DFT results

Within HSE06 on r2SCAN+rVV10 geometries, (Li, Ga)-codoped w-ZnO with Li on 4.17% and Ga on 4.17% of cation sites (fully relaxed, single Zn<sub>44</sub>Li<sub>2</sub>Ga<sub>2</sub>O<sub>48</sub> SQS) (remark: this method missed its lab check) is found to have a calculated E<sub>gap</sub> (counting any defect levels) of 2.54 eV.
Within GGA-PBEsol, antipolar orthorhombic Pbca HfO<sub>2</sub> with a cadmium cation fraction of 3.12% and a compensating oxygen-vacancy concentration of 1.56% of O sites (fully relaxed, single Hf<sub>31</sub>CdO<sub>63</sub> SQS) (remark: not checked against measurements) is found to have a calculated E<sub>gap</sub> (counting any defect levels) of 3.32 eV.
the non-polar Pbcn phase of HfO<sub>2</sub> with 6.25% of the cations replaced by Lu and 1.56% of the O sites vacant for charge compensation (fully relaxed, single Hf<sub>30</sub>Lu<sub>2</sub>O<sub>63</sub> SQS) was studied in HSE06 on r2SCAN+rVV10 geometries (remark: not checked against measurements), where its calculated E<sub>gap</sub> (counting any defect levels) equals 5.20 eV.
Within HSE06 on r2SCAN+rVV10 geometries, Gd-doped wurtzite AlN with Gd on 16.7% of cation sites ((0001) film, biaxial strain ε = -3%, one Al<sub>40</sub>Gd<sub>8</sub>N<sub>48</sub> quasirandom cell, lowest-lying unconstrained +P to −P path found, 48 f.u.) (remark: 4f levels left out) is found to have a calculated E<sub>gap</sub> (at the transition state) of 3.90 eV.
Within r²SCAN, monoclinic (P21/c) HfO<sub>2</sub> with Al on 12.5% and Ce on 6.25% of cation sites and compensating vacancies on 3.12% of O sites (fully relaxed, single Hf<sub>26</sub>Al<sub>4</sub>Ce<sub>2</sub>O<sub>62</sub> SQS) (remark: not checked against measurements) is found to have a calculated E<sub>gap</sub> (counting any defect levels) of 2.02 eV.
Within GGA-PBEsol, monoclinic (P21/c) ZrO2 with Sn on 6.25% of the cation sites and uncompensated vacancies on 3.12% of the O sites (stress-free, one quasi-random Zr30Sn2O62 cell) (remark: not checked against measurements) is found to have a calculated E<sub>gap</sub> (counting any defect levels) of 2.34 eV.
orthorhombic LaYO3 in Pnma was studied in DD-PBE0 on r2SCAN+rVV10 geometries, where its calculated E<sub>gap</sub> equals 6.80 eV.
Within HSE06 on r2SCAN+rVV10 geometries, polar orthorhombic (Pca21) Hf0.5Zr0.5O2 with Sc on 6.25% of the cation sites and compensating vacancies on 1.56% of the O sites ((111) film at +2% biaxial strain, one quasi-random Hf15Zr15Sc2O63 cell, uniform polarization reversal with oxygen crossing the cation planes, through Pbcm) is found to have a calculated E<sub>gap</sub> (at the transition state) of 4.96 eV.
Within HSE, Y/Ta co-substituted ZrO<sub>2</sub> (monoclinic, P21/c) with cation fractions of 12.5% and 12.5%, respectively (fully relaxed, single Zr<sub>24</sub>Y<sub>4</sub>Ta<sub>4</sub>O<sub>64</sub> SQS) (remark: not checked against measurements) is found to have a calculated E<sub>gap</sub> (counting any defect levels) of 5.00 eV.
rutile TiO2 with 2 Al for Ti and 1 O vacancy in 16 formula units (lowest arrangement found, (110) film clamped to the lattice of RuO2, space group Cm) was studied in GGA-PBEsol (remark: not checked against measurements; the rutile cell can't hold a distortion that may lower it; for one orientation of the dopants), where its calculated E<sub>gap</sub> equals 2.11 eV.
Within rev-vdW-DF2 with spin-orbit coupling, a 4-layer stack of WSi2N4 in AbBcBbA BcCaCcB CaAbAaC AbBcBbA stacking (stacking order: bottom → top, anions: uppercase) (remark: not checked against measurements) is found to have a calculated E<sub>gap</sub> of 1.62 eV.
Within HSE06 on r2SCAN+rVV10 geometries, Ce-substituted Pca2₁ Hf<sub>0.5</sub>Zr<sub>0.5</sub>O<sub>2</sub>, 6.25% of cation sites (0% biaxial strain relative to the polar phase's (001) plane, lowest-energy orientation for this phase, one Hf<sub>15</sub>Zr<sub>15</sub>Ce<sub>2</sub>O<sub>64</sub> SQS cell) (remark: not checked against measurements) is found to have a calculated E<sub>gap</sub> (counting any defect levels) of 3.99 eV.
Within r2SCAN+rVV10, a (110) superlattice of rutile TiO2 and HfO2 (2 and 1 cation planes in turn, stress-free, space group P-1) (remark: not checked against measurements; the rutile cell can't hold a distortion that may lower it) is found to have a calculated E<sub>gap</sub> of 2.58 eV.
antipolar orthorhombic Pbca ZrO<sub>2</sub> with a scandium cation fraction of 6.25% and a compensating oxygen-vacancy concentration of 1.56% of O sites (0% biaxial strain relative to the polar phase's (111) plane, lowest-energy orientation for this phase, one Zr<sub>30</sub>Sc<sub>2</sub>O<sub>63</sub> SQS cell) was studied in HSE06 on r2SCAN+rVV10 geometries (remark: not checked against measurements), where its calculated E<sub>gap</sub> (counting any defect levels) equals 4.99 eV.
Within HSE06 on r2SCAN+rVV10 geometries, polar orthorhombic (Pca21) ZrO2 with Ga on 3.12% of the cation sites and F on 1.56% of the anion sites (stress-free, one quasi-random Zr31GaO63F cell, uniform polarization reversal through the tetragonal structure) is found to have a calculated E<sub>gap</sub> (at the transition state) of 5.75 eV.
Within HSE06 on r2SCAN+rVV10 geometries, antipolar orthorhombic Pbca Hf<sub>0.5</sub>Zr<sub>0.5</sub>O<sub>2</sub> with a magnesium cation fraction of 3.12% and a compensating oxygen-vacancy concentration of 1.56% of O sites (+2% biaxial strain relative to the polar phase's (111) plane, lowest-energy orientation for this phase, one Zr<sub>16</sub>Hf<sub>15</sub>MgO<sub>63</sub> SQS cell) (remark: not checked against measurements) is found to have a calculated E<sub>gap</sub> (counting any defect levels) of 5.35 eV.
Within HSE06 on r2SCAN+rVV10 geometries, Sn-substituted Pca2₁ Hf<sub>0.5</sub>Zr<sub>0.5</sub>O<sub>2</sub>, 6.25% of cation sites (stress-free, single Hf<sub>15</sub>Zr<sub>15</sub>Sn<sub>2</sub>O<sub>64</sub> special quasirandom structure, collective polarization reversal through the Pbcm intermediate with oxygen crossing the cation planes) is found to have a calculated E<sub>gap</sub> (at the transition state) of 5.45 eV.
Within GGA-PBEsol, layered hexagonal GaN doped with 25 cat% Sc, held flat (on a wurtzite-phase (0001) template at -1% epitaxial strain, single quasirandom Ga<sub>36</sub>Sc<sub>12</sub>N<sub>48</sub> supercell) (remark: the same calculation in HSE06 missed its lab check) is found to have a calculated E<sub>gap</sub> (counting any defect levels) of 2.11 eV.
Within DD-PBE0 on r2SCAN+rVV10 geometries, anatase TiO<sub>2</sub>:Y,H (1 Y replacing Ti, 1 interstitial H, 16-formula-unit cell) (most stable configuration found, stress-free, Pm symmetry) (remark: not checked against measurements) is found to have a calculated E<sub>gap</sub> of 3.62 eV.
Within DD-PBE0 on r2SCAN+rVV10 geometries, the Ruddlesden-Popper form of Sr<sub>2</sub>HfO<sub>4</sub> (Pbca (No. 61), (001) film strained biaxially by -2%) (remark: not checked against measurements) is found to have a calculated E<sub>gap</sub> of 6.44 eV.
Within HSE, La,Ge-codoped polar orthorhombic (Pca2_1) Hf<sub>0.5</sub>Zr<sub>0.5</sub>O<sub>2</sub> with La on 12.5% and Ge on 6.25% of the cation sites and compensating vacancies on 3.12% of the O sites (fully relaxed, single Hf<sub>13</sub>Zr<sub>13</sub>La<sub>4</sub>Ge<sub>2</sub>O<sub>62</sub> SQS) (remark: not checked against measurements; the polar phase is strongly distorted) is found to have a calculated E<sub>gap</sub> (counting any defect levels) of 5.38 eV.
Within HSE06 on r2SCAN+rVV10 geometries, layered hexagonal Al<sub>0.67</sub>Sc<sub>0.33</sub>N doped with 2.08 cat% Lu, held flat (fully relaxed, single Al<sub>31</sub>Sc<sub>16</sub>LuN<sub>48</sub> SQS) (remark: this method missed its lab check) is found to have a calculated E<sub>gap</sub> (counting any defect levels) of 2.60 eV.
Within optB88-vdW//rev-vdW-DF2, TaO2 in I41/a (remark: on a k-mesh that can miss the band edges) is found to have a calculated E<sub>gap</sub> of 0.48 eV. Experiment gives TaO2 (P42/mnm) a band gap of 0.3 eV (film, spectroscopic ellipsometry).
tetragonal (P42/nmc) ZrO2 with Lu on 6.25% of the cation sites and compensating vacancies on 1.56% of the O sites (clamped to the polar phase's (001) plane at -2% biaxial strain, in its own lowest orientation, one quasi-random Zr30Lu2O63 cell) was studied in r²SCAN (remark: not checked against measurements), where its calculated E<sub>gap</sub> (counting any defect levels) equals 4.36 eV.
monoclinic (P21/c) HfO2 with Be on 3.12% of the cation sites and compensating vacancies on 1.56% of the O sites (clamped to the polar phase's (111) plane at 0% biaxial strain, in its own lowest orientation, one quasi-random Hf31BeO63 cell) was studied in HSE06 on r2SCAN+rVV10 geometries (remark: not checked against measurements; the monoclinic phase is strongly distorted), where its calculated E<sub>gap</sub> (counting any defect levels) equals 5.72 eV.
polar orthorhombic (Pca21) HfO<sub>2</sub> with 75% Zr on the cation sites, the dopants filling adjacent cation planes in turn, normal to the a axis (relaxed lattice, Zr<sub>24</sub>Hf<sub>8</sub>O<sub>64</sub> simulation cell) was studied in HSE, where its calculated E<sub>gap</sub> (counting any defect levels) equals 5.66 eV.
Within HSE06 on r2SCAN+rVV10 geometries, Ce-substituted Pca2₁ Hf<sub>0.5</sub>Zr<sub>0.5</sub>O<sub>2</sub>, 12.5% of cation sites ((001) growth plane, +2% biaxial strain, disorder represented by a single quasi-random Hf<sub>14</sub>Zr<sub>14</sub>Ce<sub>4</sub>O<sub>64</sub> supercell) (remark: not checked against measurements) is found to have a calculated E<sub>gap</sub> (counting any defect levels) of 3.74 eV.
Within HSE06 on r2SCAN+rVV10 geometries, the polar Pca2₁ phase of HfO<sub>2</sub> with 3.12 cat.% Ca and compensating vacancies on 1.56% of O sites (+2% biaxial strain relative to the polar phase's (111) plane, lowest-energy orientation for this phase, one Hf<sub>31</sub>CaO<sub>63</sub> SQS cell) (remark: not checked against measurements) is found to have a calculated E<sub>gap</sub> (counting any defect levels) of 5.22 eV.
Within HSE, (Sr, Ti)-codoped w-AlN with Sr on 12.5% and Ti on 12.5% of cation sites (fully relaxed, single Al<sub>36</sub>Sr<sub>6</sub>Ti<sub>6</sub>N<sub>48</sub> SQS) (remark: this method missed its lab check) is found to have a calculated E<sub>gap</sub> (counting any defect levels) of 2.13 eV.
a 3-layer stack of α-In2Se3 (fourfold side down) in AbBcA BaAcB AbBcA stacking (sites lettered from the bottom, anions in capitals) was studied in LDA (remark: not checked against measurements; rough, as the gap is nearly or fully closed; a negative gap means that bands overlap), where its calculated E<sub>gap</sub> equals -0.08 eV.
Ga-doped wurtzite AlN with Ga on 33.3% of cation sites (fully relaxed, single Al<sub>32</sub>Ga<sub>16</sub>N<sub>48</sub> SQS) was studied in r2SCAN+rVV10 (remark: the same calculation in HSE06 missed its lab check), where its calculated E<sub>gap</sub> (counting any defect levels) equals 3.93 eV.
Within HSE06 on r2SCAN+rVV10 geometries, the polar Pca2₁ phase of Hf<sub>0.5</sub>Zr<sub>0.5</sub>O<sub>2</sub> with 6.25 cat.% Y and compensating vacancies on 1.56% of O sites ((001) film, +2% biaxial strain, Hf<sub>15</sub>Zr<sub>15</sub>Y<sub>2</sub>O<sub>63</sub> SQS cell, homogeneous polarization switching via the tetragonal phase) (remark: the tetragonal structure is no minimum here, so the path may pass by others) is found to have a calculated E<sub>gap</sub> (at the transition state) of 5.31 eV.